{"formula": "bixbyite In2O3", "sg": "Ia-3", "xc": "GGA-PBE", "lattice constant a [Å]": 10.30, "density [g/cm³]": 6.758, "mean distance to the nearest neighbour [Å]": 2.169, "shortest distance from In to another atom [Å]": 2.165, "lab value": "a = 10.1 Å (cubic, 300 K), density = 7040 kg/m³ (cubic)"}
{"formula": "In3AlP4", "sg": "No. 215", "xc": "r²SCAN", "lattice constant a [Å]": 5.794, "density [g/cm³]": 4.229, "mean distance to the nearest neighbour [Å]": 2.452, "shortest distance from P to its first shell of neighbours [Å]": 2.394, "longest distance from P to its first shell of neighbours [Å]": 2.549}
{"formula": "trirutile MgTa2O6", "case": "uniaxially strained by +1.6% along [001]", "xc": "GGA-PBEsol", "lattice constant a [Å]": 4.706, "lattice constant c [Å]": 9.328, "density [g/cm³]": 7.751, "mean distance to the nearest neighbour [Å]": 1.997, "shortest distance from Mg to its first shell of neighbours [Å]": 2.065, "longest distance from Mg to its first shell of neighbours [Å]": 2.127, "lab value": "unstrained MgTa2O6 (tetragonal, FeTa2O6 type, P42/mnm): a = 4.71, c = 9.2 Å"}
{"formula": "Mg3GeO4", "sg": "Cm", "case": "at 3 GPa", "xc": "rev-vdW-DF2", "lattice constant a [Å]": 4.251, "lattice constant b [Å]": 4.194, "lattice constant c [Å]": 9.629, "density [g/cm³]": 4.130, "mean distance to the nearest neighbour [Å]": 2.009, "shortest distance from Mg to its first shell of neighbours [Å]": 1.971}
{"formula": "GaAl3As4", "sg": "No. 38", "case": "uniaxially strained by +3% along [100]", "xc": "GGA-PBEsol", "lattice constant a [Å]": 4.134, "lattice constant b [Å]": 8.018, "lattice constant c [Å]": 11.16, "density [g/cm³]": 4.043, "mean distance to the nearest neighbour [Å]": 2.457, "shortest distance from Ga to its first shell of neighbours [Å]": 2.459}
{"formula": "AuTe2I", "sg": "No. 51", "case": "uniaxially strained by -0.8% along [010]", "xc": "r²SCAN", "lattice constant a [Å]": 13.03, "lattice constant b [Å]": 4.059, "lattice constant c [Å]": 4.817, "density [g/cm³]": 7.552, "mean distance to the nearest neighbour [Å]": 2.888, "shortest distance from Au to its first shell of neighbours [Å]": 2.707, "lab value": "AuTe2I (Pmma): a = 12.579, b = 4.056, c = 4.741 Å (diffraction, on the paper's own axes)"}
{"formula": "Zr3TiO8", "sg": "No. 115", "case": "at a pressure of 4 GPa", "xc": "GGA-PBEsol", "lattice constant a [Å]": 3.519, "lattice constant c [Å]": 10.21, "density [g/cm³]": 5.902, "mean distance to the nearest neighbour [Å]": 2.028, "shortest distance from O to its first shell of neighbours [Å]": 1.984, "longest distance from O to its first shell of neighbours [Å]": 2.048}
{"formula": "PbSnS3", "sg": "No. 160", "case": "biaxially strained by +0.8% in the (0001) plane", "xc": "rev-vdW-DF2", "lattice constant a [Å]": 3.858, "lattice constant c [Å]": 28.54, "density [g/cm³]": 5.713, "mean distance to the nearest neighbour [Å]": 2.664, "shortest distance from Sn to its first shell of neighbours [Å]": 2.630, "longest distance from Sn to its first shell of neighbours [Å]": 2.683, "lab value": "unstrained PbSnS3 (orthorhombic, Pnma): density = 5.96 g/cm³"}
{"formula": "BiVSe4", "sg": "No. 10", "xc": "PBE+D3(BJ)", "lattice constant a [Å]": 5.519, "lattice constant b [Å]": 3.636, "lattice constant c [Å]": 6.928, "density [g/cm³]": 6.891, "mean distance to the nearest neighbour [Å]": 2.556, "β of the conventional cell [°]": 93.52}
{"formula": "W4Se7Te", "sg": "No. 156", "case": "biaxially strained by -3.6% in the (0001) plane", "xc": "PBE+D3(BJ)", "lattice constant a [Å]": 3.186, "lattice constant c [Å]": 26.20, "density [g/cm³]": 10.21, "mean distance to the nearest neighbour [Å]": 2.532, "shortest distance from Se to its first shell of neighbours [Å]": 2.511, "longest distance from Se to its first shell of neighbours [Å]": 2.519}
{"formula": "monoclinic AgO", "case": "biaxially strained by +0.8% in the (001) plane", "xc": "GGA-PBE", "lattice constant a [Å]": 5.724, "lattice constant b [Å]": 3.785, "lattice constant c [Å]": 5.563, "density [g/cm³]": 7.124, "mean distance to the nearest neighbour [Å]": 2.071, "shortest distance from Ag to its first shell of neighbours [Å]": 2.051, "lab value": "unstrained AgO (P21/c): density = 7.4 g/cm³ (pycnometer)"}
{"formula": "YCo9In2", "sg": "No. 127", "xc": "GGA-PBE", "lattice constant a [Å]": 8.226, "lattice constant c [Å]": 4.863}
{"formula": "W3Mo2C5", "sg": "Cm", "case": "+1.5% biaxial strain in the (100) plane", "xc": "GGA-PBEsol", "lattice constant a [Å]": 7.503, "lattice constant b [Å]": 2.943, "lattice constant c [Å]": 9.988, "density [g/cm³]": 12.72, "mean distance to the nearest neighbour [Å]": 2.177, "shortest distance from Mo to its first shell of neighbours [Å]": 2.179}
{"formula": "SnGeSb4Te8", "case": "two-dimensional crystal, uniaxial ΔL/L_0 = +1.6% along the in-plane direction orthogonal to a shortest lattice vector", "xc": "GGA-PBE", "lattice constant a [Å]": 4.290, "lattice constant b [Å]": 7.591, "mean distance to the nearest neighbour [Å]": 3.001, "height between the outermost atoms [Å]": 11.27, "shortest distance from Ge to its first shell of neighbours [Å]": 2.821, "longest distance from Ge to its first shell of neighbours [Å]": 2.838}
{"formula": "Cu2ZnSnO4", "sg": "No. 99", "case": "at a pressure of 1 GPa", "xc": "r2SCAN+D3(BJ)", "lattice constant a [Å]": 3.819, "lattice constant c [Å]": 7.256, "density [g/cm³]": 5.888, "mean distance to the nearest neighbour [Å]": 1.978, "shortest distance from Zn to its first shell of neighbours [Å]": 1.978, "longest distance from Zn to its first shell of neighbours [Å]": 1.978}
{"formula": "IrPt", "sg": "No. 12", "xc": "GGA-PBE", "lattice constant a [Å]": 9.161, "lattice constant b [Å]": 2.782, "lattice constant c [Å]": 4.799, "density [g/cm³]": 21.36, "mean distance to the nearest neighbour [Å]": 2.707, "β of the conventional cell [°]": 99.97}
{"formula": "Li2Fe3TeO8", "sg": "No. 186", "case": "at a pressure of 3 GPa", "xc": "GGA-PBE", "lattice constant a [Å]": 5.867, "lattice constant c [Å]": 9.854, "density [g/cm³]": 4.941, "mean distance to the nearest neighbour [Å]": 1.938, "shortest distance from O to its first shell of neighbours [Å]": 1.832, "longest distance from O to its first shell of neighbours [Å]": 2.086}
{"formula": "Ho3FeB7", "sg": "No. 63", "xc": "GGA-PBE", "lattice constant a [Å]": 3.400, "lattice constant b [Å]": 15.62, "lattice constant c [Å]": 9.261}
{"formula": "ZrTiV2O8", "sg": "C222", "case": "-0.5% uniaxial strain along [100]", "xc": "GGA-PBEsol", "lattice constant a [Å]": 5.329, "lattice constant b [Å]": 9.767, "lattice constant c [Å]": 5.377, "density [g/cm³]": 4.379, "mean distance to the nearest neighbour [Å]": 1.916, "shortest distance from V to its first shell of neighbours [Å]": 1.908}
{"formula": "calomel (HgCl)", "xc": "rev-vdW-DF2", "lattice constant a [Å]": 4.486, "lattice constant c [Å]": 11.02, "density [g/cm³]": 7.066, "mean distance to the nearest neighbour [Å]": 2.462, "lab value": "a = 4.482, c = 10.91 Å (β), density = 7.166 g/cm³ (calomel, 299 K, X-ray diffraction)"}
{"formula": "Ca4Cr3O10", "sg": "No. 139", "xc": "PBE+U", "lattice constant a [Å]": 3.855, "lattice constant c [Å]": 26.46}
{"formula": "GdCo9Si4", "sg": "I4/mcm", "xc": "PBE+U", "lattice constant a [Å]": 7.708, "lattice constant c [Å]": 11.45, "lab value": "a = 7.77, c = 11.498 Å (polycrystal, powder X-ray diffraction)"}
{"formula": "MoReS3Se", "sg": "No. 156", "case": "biaxially strained by +1.2% in the (0001) plane", "xc": "PBE+D3(BJ)", "lattice constant a [Å]": 3.210, "lattice constant c [Å]": 24.13, "density [g/cm³]": 7.056, "mean distance to the nearest neighbour [Å]": 2.421, "shortest distance from S to its first shell of neighbours [Å]": 2.369, "longest distance from S to its first shell of neighbours [Å]": 2.414}
{"formula": "InGaPAs", "sg": "P-4m2", "xc": "GGA-PBEsol", "lattice constant a [Å]": 4.068, "lattice constant c [Å]": 11.58, "density [g/cm³]": 5.033, "mean distance to the nearest neighbour [Å]": 2.468, "shortest distance from Ga to its first shell of neighbours [Å]": 2.403, "longest distance from Ga to its first shell of neighbours [Å]": 2.463}